Q: What does GGA-PBEsol give for cubic BP (external pressure of 20 GPa)?
A: The Hill-averaged shear modulus GH is 184.2 GPa, the Young's modulus E in the Hill approximation is 440.3 GPa, the elastic constant C11 is 430.0 GPa, the elastic constant C12 is 145.8 GPa and the elastic constant C44 is 219.2 GPa.
When BP (F-43m) at ambient pressure is measured, the shear modulus is 136 GPa, the Young's modulus is 324 GPa, the C11 is 354 GPa (single crystal, picosecond interferometry at room temperature) and the C12 is 100 GPa (293 K). When BP (zincblende, F-43m) at ambient pressure is measured, the C44 is 160 GPa (298 K, Brillouin scattering).

Task: estimate the PET-OMAD-S (machine-learned potential) result for hexagonal BiBaLi (P63/mmc, No. 194).
Answer: Hill-averaged shear modulus GH 20.56 GPa, Young's modulus E in the Hill approximation 49.18 GPa, elastic constant C11 59.03 GPa, elastic constant C12 11.00 GPa, elastic constant C13 17.30 GPa and elastic constant C33 36.76 GPa

Task: estimate the rev-vdW-DF2 result for graphite (C) (P63/mmc).
Answer: Hill-averaged shear modulus GH 116.5 GPa, Young's modulus E in the Hill approximation 281.2 GPa, elastic constant C11 1060 GPa, elastic constant C12 189.4 GPa, elastic constant C13 -4.13 GPa and elastic constant C33 42.23 GPa
In the lab, it shows a shear modulus of 9.7 GPa (graphite, polycrystal, 298 K, isotropic graphite, extrapolated to zero porosity), a Young's modulus of 1000 GPa (graphite, single crystal, whisker, tensile modulus along whisker axis), a C11 of 1060 GPa (graphite, 298 K, highly ordered pyrolytic graphite, in air), a C12 of 180 GPa (graphite, single crystal, 293 K), a C13 of 15 GPa (graphite, velocity of sound) and a C33 of 38.7 GPa (single crystal, 300 K).

Q: What does PET-OMAD-S (machine-learned potential) give for half-Heusler BiCuMg?
A: The Hill-averaged shear modulus GH is 30.03 GPa, the Young's modulus E in the Hill approximation is 77.04 GPa, the elastic constant C11 is 93.12 GPa, the elastic constant C12 is 42.01 GPa, the elastic constant C44 is 33.46 GPa and the Poisson's ratio (Hill) is 0.282.

Q: What does PET-OMAD-S (machine-learned potential) give for trigonal TiHfCN (P3m1, No. 156)?
A: The Hill-averaged shear modulus GH is 59.10 GPa, the Young's modulus E in the Hill approximation is 162.8 GPa, the elastic constant C11 is 403.1 GPa, the elastic constant C12 is 128.8 GPa, the elastic constant C13 is 75.74 GPa and the elastic constant C33 is 641.8 GPa.

Task: estimate the PET-OMAD-S (machine-learned potential) result for antiperovskite SnSr3O.
Answer: Hill-averaged shear modulus GH 35.89 GPa, Young's modulus E in the Hill approximation 86.16 GPa, elastic constant C11 89.40 GPa, elastic constant C12 27.18 GPa, elastic constant C44 39.49 GPa and frequency of the highest optical mode at Γ in the computed cell 319.7 cm⁻¹

Q: What does PET-OMAD-S (machine-learned potential) give for cubic K8SeS3 (Pm-3m, No. 221)?
A: The Hill-averaged shear modulus GH is 10.05 GPa, the Young's modulus E in the Hill approximation is 25.65 GPa, the frequency of the highest optical mode at Γ in the computed cell is 174.7 cm⁻¹, the K2S–K2Se mixing energy (Fm-3m endmembers as reference) is 1.928 meV/atom, the Poisson's ratio (Hill) is 0.276 and the longitudinal acoustic velocity (polycrystalline average) is 4.033 km s⁻¹.

Task: estimate the PET-OMat-S (machine-learned potential) result for hexagonal MoSiC2 (P63mc, No. 186).
Answer: Hill-averaged shear modulus GH 74.60 GPa, Young's modulus E in the Hill approximation 198.9 GPa, elastic constant C11 299.7 GPa, elastic constant C12 162.9 GPa, elastic constant C13 114.0 GPa and elastic constant C33 415.1 GPa

Q: What does PET-OMAD-S (machine-learned potential) give for Co3RuAl4 (Im-3m)?
A: The Hill-averaged shear modulus GH is 120.9 GPa, the Young's modulus E in the Hill approximation is 298.1 GPa, the frequency of the highest optical mode at Γ in the computed cell is 415.3 cm⁻¹, the RuAl–CoAl mixing energy (Pm-3m endmembers as reference) is -13.82 meV/atom, the Poisson's ratio (Hill) is 0.233 and the longitudinal acoustic velocity (polycrystalline average) is 7.148 km s⁻¹.

Task: estimate the PET-OMAD-S (machine-learned potential) result for cubic Al2IrLi (Fm-3m, No. 225).
Answer: Hill-averaged shear modulus GH 55.00 GPa, Young's modulus E in the Hill approximation 144.7 GPa, elastic constant C11 158.8 GPa, elastic constant C12 116.5 GPa, elastic constant C44 102.1 GPa and Poisson's ratio (Hill) 0.315

Q: What does MACE-MPA-0+D3(BJ) (machine-learned potential) give for trigonal GaBP2 (P3m1, No. 156)?
A: The Hill-averaged shear modulus GH is 48.22 GPa, the Young's modulus E in the Hill approximation is 125.8 GPa, the elastic constant C11 is 140.4 GPa, the elastic constant C12 is 63.05 GPa, the elastic constant C13 is 82.57 GPa and the elastic constant C33 is 294.3 GPa.

Task: estimate the PET-OMAD-S (machine-learned potential) result for tetragonal Ga2InAs3 (I-4m2, No. 119).
Answer: Hill-averaged shear modulus GH 30.34 GPa, Young's modulus E in the Hill approximation 77.83 GPa, elastic constant C11 106.8 GPa, elastic constant C12 24.98 GPa, elastic constant C13 46.44 GPa and elastic constant C33 87.40 GPa

Task: estimate the GGA-PBEsol result for tetragonal TiSi3C4 (P-4m2, No. 115) ((001) biaxial strain, ε = +2%).
Answer: Hill-averaged shear modulus GH 101.2 GPa, Young's modulus E in the Hill approximation 257.2 GPa, elastic constant C11 392.1 GPa, elastic constant C12 41.07 GPa and elastic constant C13 130.4 GPa

Q: What does GGA-PBEsol give for trigonal Al2InP2N (P3m1, No. 156)?
A: The Hill-averaged shear modulus GH is 45.13 GPa, the Young's modulus E in the Hill approximation is 117.0 GPa, the elastic constant C11 is 165.8 GPa, the elastic constant C12 is 62.44 GPa, the elastic constant C13 is 54.11 GPa and the elastic constant C33 is 192.6 GPa.

Q: What does PET-OMAD-S (machine-learned potential) give for cubic PbF2 (Fm-3m, No. 225) (external pressure of 5 GPa)?
A: The Hill-averaged shear modulus GH is 19.70 GPa, the Young's modulus E in the Hill approximation is 55.27 GPa, the elastic constant C11 is 122.2 GPa, the elastic constant C12 is 80.95 GPa, the elastic constant C44 is 19.09 GPa and the Poisson's ratio (Hill) is 0.403.
In experiments on PbF2 (cubic, Fm-3m) at ambient pressure, the C11 is 88.8 GPa (single crystal, 300 K). In experiments on PbF2 (fluorite, Fm-3m) at ambient pressure, the shear modulus is 22.97 GPa (single crystal, 300 K, Hill average of single-crystal constants, ultrasonic pulse), the C12 is 47.2 GPa (single crystal), the C44 is 24.54 GPa (single crystal) and the Poisson's ratio is 0.334 (298 K, Hill average of single-crystal elastic constants, resonance). In experiments on PbF2 (β, Fm-3m) at ambient pressure, the Young's modulus is 60.6 GPa.

Q: What does PET-OMAD-S+D3(BJ) (machine-learned potential) give for hexagonal SnKP (P63mc, No. 186)?
A: The Hill-averaged shear modulus GH is 18.57 GPa, the Young's modulus E in the Hill approximation is 47.20 GPa, the elastic constant C11 is 61.26 GPa, the elastic constant C12 is 25.01 GPa, the elastic constant C13 is 23.62 GPa and the elastic constant C33 is 45.16 GPa.

Task: estimate the PET-OMAD-S (machine-learned potential) result for cubic Rb4IF3 (Pm-3m, No. 221).
Answer: Hill-averaged shear modulus GH 9.71 GPa, Young's modulus E in the Hill approximation 24.16 GPa, frequency of the highest optical mode at Γ in the computed cell 178.8 cm⁻¹, Poisson's ratio (Hill) 0.244, longitudinal acoustic velocity (polycrystalline average) 2.918 km s⁻¹ and polycrystalline transverse sound velocity 1.699 km s⁻¹

Q: What does PET-OMAD-S (machine-learned potential) give for tetragonal AgRu3 (P4/mmm, No. 123)?
A: The Hill-averaged shear modulus GH is 117.2 GPa, the Young's modulus E in the Hill approximation is 301.8 GPa, the elastic constant C11 is 430.9 GPa, the elastic constant C12 is 138.0 GPa, the elastic constant C13 is 168.5 GPa and the elastic constant C33 is 329.1 GPa.

Task: estimate the PET-OMAD-S (machine-learned potential) result for cubic PtAg3 (Pm-3m, No. 221).
Answer: Hill-averaged shear modulus GH 43.10 GPa, Young's modulus E in the Hill approximation 117.6 GPa, frequency of the highest optical mode at Γ in the computed cell 187.4 cm⁻¹, mixing energy relative to Pt and Ag in the Fm-3m structure 22.27 meV/atom, Poisson's ratio (Hill) 0.364 and longitudinal acoustic velocity (polycrystalline average) 3.882 km s⁻¹

Task: estimate the GGA-PBEsol result for tetragonal Ge3Si (P-4m2, No. 115) (uniaxially strained by +3% along [001]).
Answer: Hill-averaged shear modulus GH 52.22 GPa, Young's modulus E in the Hill approximation 125.4 GPa, elastic constant C11 152.7 GPa, elastic constant C12 17.30 GPa, elastic constant C13 40.13 GPa and elastic constant C33 128.0 GPa

Q: What does PET-OMAD-S (machine-learned potential) give for rhombohedral HfZrN2 (R-3m, No. 166)?
A: The Hill-averaged shear modulus GH is 142.7 GPa, the Young's modulus E in the Hill approximation is 360.2 GPa, the elastic constant C11 is 431.7 GPa, the elastic constant C12 is 138.8 GPa, the elastic constant C13 is 190.2 GPa and the elastic constant C33 is 373.5 GPa.

Q: What does GGA-PBEsol give for tetragonal ZrSnSe4 (I-4, No. 82)?
A: The Hill-averaged shear modulus GH is 6.35 GPa, the Young's modulus E in the Hill approximation is 16.49 GPa, the elastic constant C11 is 18.08 GPa, the elastic constant C12 is 7.09 GPa and the elastic constant C13 is 14.42 GPa.

Q: What does PET-OMAD-S (machine-learned potential) give for A15 V3Ge (Pm-3n, No. 223)?
A: The Hill-averaged shear modulus GH is 70.49 GPa, the Young's modulus E in the Hill approximation is 186.3 GPa, the elastic constant C11 is 281.9 GPa, the elastic constant C12 is 120.4 GPa, the elastic constant C44 is 64.35 GPa and the Poisson's ratio (Hill) is 0.322.
Experimentally, it has a C11 of 297 GPa, a C12 of 104.2 GPa (single crystal, 300 K, ultrasonic pulse technique) and a C44 of 70.3 GPa (300 K).

Task: estimate the PET-MAD-S 1.6 (machine-learned potential) result for cubic Mo2TaNb (Fm-3m, No. 225).
Answer: Hill-averaged shear modulus GH 73.48 GPa, Young's modulus E in the Hill approximation 191.2 GPa, elastic constant C11 275.1 GPa, elastic constant C12 102.8 GPa, elastic constant C44 66.08 GPa and Poisson's ratio (Hill) 0.301